Simulation summary

1. Ba2YO3F (space group P4/nmm): hybrid DFT (HSE06) calculated largest gap near EF 4.974 eV, calculated HOMO-LUMO energy gap ΔEHL 4.974 eV
2. MgO3Zn2 (space group I-4m2, tetragonal): PBE0@PBE calculated largest gap near EF 3.990 eV, calculated HOMO-LUMO energy gap ΔEHL 3.990 eV [measured: MgO3Zn2 (alloy, P63mc): band gap = 3.99 eV (film, optical transmission)]